Within PBE0@PBE, Nb2SnO6 (space group P-3m1, trigonal) (at 2 GPa) is found to have a computed band gap of 2.87 eV. Measurements on Nb2SnO6 (C2/c) at ambient pressure find an optical gap of 2.33 eV (roughly, with about 2.45 eV in most powders from a flux, at an unstated temperature, by diffuse reflectance).
BaSrZr2O6 (space group Fm-3m, cubic) was studied in GGA-PBEsol, where its formation energy equals -3.36 eV/atom.
YSc2InN4 (space group R-3m) (-2.4% uniaxial strain along [0001]) was studied in GGA-PBEsol (remark: without LO-TO splitting), where its highest zone-center phonon frequency equals 615 cm-1.
Within LDA, copper iodide (space group P3m1, trigonal) (under biaxial strain of +2% in the (0001) plane, other dimensions fixed) is found to have a computed band gap of 1.46 eV. When unstrained CuI (F-43m) is measured, the band gap is 3.0 eV (approximate).
ordered Ta0.5Nb0.5C (space group P-6, hexagonal) (+0.75% axial strain in the [0001] direction) was studied in GGA-PBE, where its mean transverse strain equals -0.289 %.
NaLaSeTe (space group R3m, rhombohedral) was studied in GGA-PBEsol, where its computed band gap equals 1.56 eV.
Within revTPSS, HfTi2VSi4 (space group Pmm2) (remark: doubtful: it includes the strain energy of another functional's geometry) is found to have a formation energy of -0.55 eV/atom.
Within GGA-PBEsol, ordered Sn0.5Ge0.5O2 (space group I41/a, tetragonal) (remark: doubtful) is found to have a hole mass (harmonic mean over directions) of 6.788 m_e.
Within r2SCAN+rVV10, SnTiTe4 (space group P-3m1, trigonal) is found to have a density of states within about 0.2 eV of the Fermi level of 0.376 states/eV per atom.
Within GGA-PBE, Cu3TeS3Cl (space group R3m, rhombohedral) (remark: doubtful) is found to have a mean electronic relative permittivity of 10.28 and a long-wavelength refractive index (mean over directions) of 3.207.
CoNiTi2O6 (space group R3, rhombohedral) was studied in MACE-MPA-0 (machine-learned potential), where its lowest optical phonon at the zone centre (negative if imaginary) equals 129.5 cm⁻¹.
Within GGA-PBEsol, ordered NiGe0.5Si0.5 (space group Pmc21, orthorhombic) (ε_biax = +2.4% in the (001) plane) is found to have a density of states within about 0.2 eV of the Fermi level of 0.317 states/eV per atom, an energy relative to the unstrained cell of 10.80 meV/atom and a mean in-plane stress, positive in tension of 5.687 GPa.
Ti2TaNbSi8 (space group Cm, monoclinic) (-1% axial strain in the [001] direction) was studied in GGA-PBEsol, where its lattice constant a equals 7.063 Å, its lattice constant b equals 7.179 Å, its lattice constant c equals 6.931 Å, its density equals 5.803 g/cm³, its mean distance to the nearest neighbour equals 2.505 Å and its shortest distance from Si to its first shell of neighbours equals 2.413 Å.
TiFeSb (space group F-43m, cubic) was studied in GGA-PBE, where its density of states within about 0.2 eV of the Fermi level equals 1.108 states/eV per atom, its mean Fermi velocity equals 1.923 10⁵ m/s, its spin polarisation near the Fermi level equals -63.79 % and its largest spin moment on one atom equals 0.966 μB.
Within GGA-PBE, InGaSeTe (space group C2, monoclinic) is found to have a volume of 30.3 Å³/atom.
CdHg2Te3 (space group Imm2) (-1.2% biaxial strain in the (001) plane) was studied in GGA-PBEsol, where its lattice constant a equals 4.555 Å, its lattice constant b equals 13.64 Å, its lattice constant c equals 6.606 Å, its density equals 7.251 g/cm³, its mean distance to the nearest neighbour equals 2.809 Å and its shortest distance from Cd to its first shell of neighbours equals 2.806 Å.